Formula & Space group & System & lab value & Method & Remark & Result \\
\hline
C₂TaTi & P4/mmm, #123 & - & - & DFT-PBE & - & density of states within about 0.2 eV of the Fermi energy 0.302 states/eV per atom; average v_F 6.785 10⁵ m/s; Voigt–Reuss–Hill shear modulus 213.1 GPa; Hill-averaged Young's modulus 514.3 GPa; elastic stiffness c11 565.9 GPa; elastic stiffness c12 186.2 GPa \\
Fe₃Ni₅ & Pmm2, #25 & - & - & DFT (LDA) & - & density of states within about 0.2 eV of the Fermi energy 1.035 states/eV per atom; degree of spin polarisation around E_F -63.49 %; maximum spin magnetic moment on a single atom 2.583 μB \\
tin & P6₃/mmc, #194 & - & - & PBE+D3 & - & density of states within about 0.2 eV of the Fermi energy 0.051 states/eV per atom; relative energy (diamond lattice taken as zero) 7.21 meV atom⁻¹ \\
NbTa2O6 & P-3m1 & +2.4% biaxial strain in the (0001) plane & - & DFT-PBE & - & density of states within about 0.2 eV of the Fermi energy 0.491 states/eV per atom; E_strained − E_unstrained 11.90 meV atom⁻¹; average of the two in-plane principal stresses (tension taken as positive) 7.608 GPa \\
AgAlNi₂ & P3m1, #156 & - & - & DFT-r2SCAN & - & density of states within about 0.2 eV of the Fermi energy 0.623 states/eV per atom; average v_F 3.331 10⁵ m/s; degree of spin polarisation around E_F -41.63 %; maximum spin magnetic moment on a single atom 0.879 μB \\
Cd₂SSe & P4/mmm, #123 & - & - & DFT (LDA) & doubtful & density of states within about 0.2 eV of the Fermi energy 0.156 states/eV per atom \\
RuCoIr & I4mm & - & - & DFT-PBEsol & - & density of states within about 0.2 eV of the Fermi energy 1.264 states/eV per atom; average v_F 3.949 10⁵ m/s; degree of spin polarisation around E_F 1.71 %; maximum spin magnetic moment on a single atom 0.845 μB; orientationally averaged unscreened plasma frequency 7.301 eV; in-plane Drude plasma frequency 7.753 eV \\
INbSb & P6̄m2, #187 & - & - & rev-vdW-DF2 & - & density of states within about 0.2 eV of the Fermi energy 0.620 states/eV per atom \\
Co2PF & R-3m & at 6 GPa & - & DFT (LDA) & - & density of states within about 0.2 eV of the Fermi energy 0.670 states/eV per atom; average v_F 2.763 10⁵ m/s \\
WPtSe4 & P2/m & at 1.5 GPa & - & LDA (VWN) & - & density of states within about 0.2 eV of the Fermi energy 0.560 states/eV per atom \\
Co₂Fe₃Mn & P3̄m1, #164 & - & - & DFT-PBEsol & - & density of states within about 0.2 eV of the Fermi energy 0.969 states/eV per atom; degree of spin polarisation around E_F 30.87 %; maximum spin magnetic moment on a single atom 2.584 μB \\
CdMgSc₂V₂ & Cmmm, #65 & (001) biaxial strain, ε_∥ = +2.4%, ε_⊥ = 0 & - & DFT-PBE & - & density of states within about 0.2 eV of the Fermi energy 0.708 states/eV per atom; E_strained − E_unstrained 8.683 meV atom⁻¹; average of the two in-plane principal stresses (tension taken as positive) 2.928 GPa \\
InNi₂Sb & Pmma, #51 & -1% [001] uniaxial strain & - & DFT-PBE & - & density of states within about 0.2 eV of the Fermi energy 0.472 states/eV per atom; E_strained − E_unstrained 0.528 meV atom⁻¹; uniaxial normal stress (compression negative) -1.020 GPa \\
hcp Zn & P63/mmc & - & melting point 693 K (CRC Handbook value) & DFT-PBEsol & - & density of states within about 0.2 eV of the Fermi energy 0.195 states/eV per atom; average v_F 14.38 10⁵ m/s; melting temperature T_m 673.6 K \\
Ru2GeSi & Pmn21 & -0.5% biaxial strain in the (001) plane & - & DFT-PBEsol & - & density of states within about 0.2 eV of the Fermi energy 0.708 states/eV per atom; E_strained − E_unstrained 0.864 meV atom⁻¹; average of the two in-plane principal stresses (tension taken as positive) -1.803 GPa \\
Ba2ZrTiSe6 & Pmm2 & at 6 GPa & - & AM05 & doubtful: the k-mesh, or the interpolation on it, may be too coarse & density of states within about 0.2 eV of the Fermi energy 0.140 states/eV per atom \\
LaO₆PbTi₂ & R32, #155 & lattice fixed to that of PbLaFe₂O₆ & - & AM05 & - & density of states within about 0.2 eV of the Fermi energy 0.250 states/eV per atom \\
B2 ruthenium aluminide & Pm3̄m, #221 & +0.8% [001] uniaxial strain & - & r2SCAN+rVV10 & - & density of states within about 0.2 eV of the Fermi energy 0.756 states/eV per atom; average v_F 5.813 10⁵ m/s; E_strained − E_unstrained 0.670 meV atom⁻¹; uniaxial normal stress (compression negative) 2.032 GPa \\
CuIn₂ & I4/mmm, #139 & - & - & DFT-PBE & - & density of states within about 0.2 eV of the Fermi energy 0.427 states/eV per atom; average v_F 11.18 10⁵ m/s \\
B1 lanthanum arsenide & - & biaxial ε_∥ = -3%, (001) plane & - & DFT-PBE & doubtful & density of states within about 0.2 eV of the Fermi energy 0.121 states/eV per atom \\
AuBe5-type HfNi₅ & - & +3% strain along [110], no Poisson relaxation & - & DFT-PBE & - & density of states within about 0.2 eV of the Fermi energy 1.170 states/eV per atom; E_strained − E_unstrained 9.670 meV atom⁻¹; uniaxial normal stress (compression negative) 8.255 GPa \\
Bi₂CoIn₂Ni & R3m, #160 & +2.25% strain along [0001], no Poisson relaxation & - & DFT-PBEsol & - & density of states within about 0.2 eV of the Fermi energy 0.726 states/eV per atom; E_strained − E_unstrained 3.015 meV atom⁻¹; uniaxial normal stress (compression negative) 1.972 GPa \\
MoReS₄ & P6̄m2, #187 & - & - & SCAN & - & density of states within about 0.2 eV of the Fermi energy 0.574 states/eV per atom \\
C₅HfNb₂Ta₂ & Cm, #8 & biaxial ε_∥ = +0.8%, (001) plane & - & DFT-r2SCAN & - & density of states within about 0.2 eV of the Fermi energy 0.304 states/eV per atom \\